DFT results

LaLiSi [P6₃/mmc] by DFT-PBEsol => density 4.298 g/cm³, mean distance to the nearest neighbour 2.808 Å, lattice constant a 4.499 Å, lattice constant c 7.667 Å, mean distance from the Li site to its 3 nearest neighbours 2.597 Å
Cu2ScGaO4 [R-3m], 2 + 2 superlattice by DFT (r2SCAN) => density 5.331 g/cm³, mean distance to the nearest neighbour 1.895 Å, lattice constant a 3.099 Å, lattice constant c 68.70 Å, mean distance from Ga to its 6 nearest neighbours 2.034 Å, mean distance from Sc to its 6 nearest neighbours 2.087 Å
α′-Ag₃In, -0.5% biaxial strain in the (001) plane by DFT-PBEsol (remark: doubtful: the k-mesh, or the interpolation on it, may be too coarse) => density 10.23 g/cm³, longest distance from In to its first shell of neighbours 2.939 Å, strain normal to the (001) plane 1.266 %
B3 beryllium sulfide by DFT-PBEsol => density 2.411 g/cm³, mean distance to the nearest neighbour 2.094 Å, lattice constant a 4.837 Å, mean distance from the S site to its 4 nearest neighbours 2.094 Å; vs experimental value: density 2.36 g/cm³ (ZnS type), a = 4.865 Å (sphalerite, 298 K)
vacancy-ordered double perovskite cesium hexachlorostannate, -0.5% biaxial strain in the (001) plane by DFT (r2SCAN) => density 3.487 g/cm³, mean distance to the nearest neighbour 2.727 Å, shortest distance from Cs to its first shell of neighbours 3.683 Å, longest distance from Cs to its first shell of neighbours 3.700 Å, strain normal to the (001) plane 0.481 %
Li₂PtGa [F-43m] by DFT-PBEsol => density 8.612 g/cm³, mean distance to the nearest neighbour 2.594 Å, lattice constant a 5.990 Å, mean distance from the Pt site to its 8 nearest neighbours 2.594 Å; vs experimental value: a = 6.069 Å (diffraction)
rock-salt strontium telluride [Fm-3m] by DFT-PBEsol => density 4.938 g/cm³, mean distance to the nearest neighbour 3.308 Å, lattice constant a 6.615 Å, mean distance from the Sr site to its 6 nearest neighbours 3.308 Å; vs experimental value: density 4.83 g/cm³ (rock-salt), a = 6.66 Å (cF8)
CsCl-type LaTl by DFT-PBEsol => density 9.472 g/cm³, mean distance to the nearest neighbour 3.394 Å, lattice constant a 3.919 Å, mean distance from the La site to its 8 nearest neighbours 3.394 Å; vs experimental value: a = 3.91 Å (CsCl type)
HgMgSeTe [Pmm2] by DFT-PBEsol => density 5.852 g/cm³, mean distance to the nearest neighbour 2.662 Å, lattice constant a 4.451 Å, lattice constant b 4.472 Å, lattice constant c 6.151 Å, mean distance from the Mg site to its 4 nearest neighbours 2.681 Å
yttrium dialuminide (YAl₂) [Fd-3m] by DFT-PBEsol => density 3.988 g/cm³, mean distance to the nearest neighbour 2.919 Å, lattice constant a 7.807 Å, mean distance from the Y site to its 16 nearest neighbours 3.273 Å; vs experimental value: density 3.933 g/cm³ (X-ray density), a = 7.857 Å
ordered BaSe₀.₇₅S₀.₂₅ [Pm-3m] by DFT-PBEsol => density 4.930 g/cm³, mean distance to the nearest neighbour 3.254 Å, lattice constant a 6.508 Å, mean distance from S to its 6 nearest neighbours 3.254 Å, mean distance from Se to its 6 nearest neighbours 3.254 Å
CaMo2As2 [I4/mmm] by DFT-PBEsol => density 6.498 g/cm³, mean distance to the nearest neighbour 2.696 Å, lattice constant a 3.800 Å, lattice constant c 13.51 Å, mean distance from the Mo site to its 4 nearest neighbours 2.586 Å
ordered K₁.₇₅Na₀.₂₅O [P-43m] by DFT-PBEsol => density 2.436 g/cm³, mean distance to the nearest neighbour 2.692 Å, lattice constant a 6.264 Å, mean distance from Na to its 4 nearest neighbours 2.650 Å, mean distance from K to its 4 nearest neighbours 2.722 Å
TiWN [P4/nmm] by DFT (r2SCAN) => density 11.34 g/cm³, mean distance to the nearest neighbour 2.160 Å, lattice constant a 3.036 Å, lattice constant c 7.809 Å, mean distance from the Ti site to its first shell of neighbours 2.151 Å
TaNbMoC₂ [R3m] by DFT-PBEsol => density 10.76 g/cm³, mean distance to the nearest neighbour 2.145 Å, lattice constant a 3.095 Å, lattice constant c 21.99 Å, mean distance from the Nb site to its 6 nearest neighbours 2.233 Å
In₂PN [P-4m2] by DFT-PBEsol => density 5.694 g/cm³, mean distance to the nearest neighbour 2.294 Å, mean distance from P to its 4 nearest neighbours 2.488 Å, mean distance from N to its 4 nearest neighbours 2.230 Å
bcc Sn [Im-3m] by DFT (r2SCAN) => density 7.338 g/cm³, mean distance to the nearest neighbour 3.268 Å, lattice constant a 3.773 Å, shortest distance from Sn to another atom 3.268 Å; vs experimental value: Sn (phase not stated): density 7.3 g/cm³ (293 K, higher of two allotrope values)
NbZrTi2N4 [P4/mmm] by DFT (r2SCAN) => density 6.606 g/cm³, mean distance to the nearest neighbour 2.155 Å, lattice constant a 3.102 Å, lattice constant c 8.774 Å, mean distance from the Nb site to its 6 nearest neighbours 2.186 Å
Cs2ClF [P4/mmm] by DFT-PBEsol => density 3.780 g/cm³, mean distance to the nearest neighbour 3.276 Å, mean distance from F to its 6 nearest neighbours 3.276 Å, mean distance from Cl to its 6 nearest neighbours 3.276 Å
Li₃AgBr₄ [Pm-3m] by DFT-PBEsol => density 4.391 g/cm³, mean distance to the nearest neighbour 2.767 Å, lattice constant a 5.534 Å, mean distance from Ag to its 6 nearest neighbours 2.767 Å, mean distance from Li to its 6 nearest neighbours 2.767 Å
3C-gallium phosphide, -2.25% biaxial strain in the (001) plane by DFT-PBEsol => density 4.275 g/cm³, mean distance to the nearest neighbour 2.334 Å, shortest distance from Ga to its first shell of neighbours 2.334 Å, longest distance from Ga to its first shell of neighbours 2.334 Å, strain normal to the (001) plane 1.984 %; vs experimental value: unstrained GaP (zincblende, F-43m): density 4.13 g/cm³ (300 K)
MgCu2-type SrAl₂ [Fd-3m] by DFT-PBEsol => density 3.423 g/cm³, mean distance to the nearest neighbour 3.062 Å, lattice constant a 8.191 Å, mean distance from the Al site to its 6 nearest neighbours 2.896 Å; vs experimental value: a = 8.325 Å; SrAl2 (orthorhombic, Imma): density 3.12 g/cm³
lithium arsenide (Li₃As) [Fm-3m] by DFT-PBEsol => density 2.833 g/cm³, mean distance to the nearest neighbour 2.632 Å, lattice constant a 6.078 Å, mean distance from the As site to its 8 nearest neighbours 2.632 Å; vs experimental value: a = 6.214 Å (powder X-ray diffraction); Li3As (hexagonal, P63/mmc): density 2.42 g/cm³ (calculated density)
CoCuAl₂ [Fm-3m] by DFT-PBEsol => density 6.091 g/cm³, mean distance to the nearest neighbour 2.500 Å, lattice constant a 5.773 Å, mean distance from the Co site to its 8 nearest neighbours 2.500 Å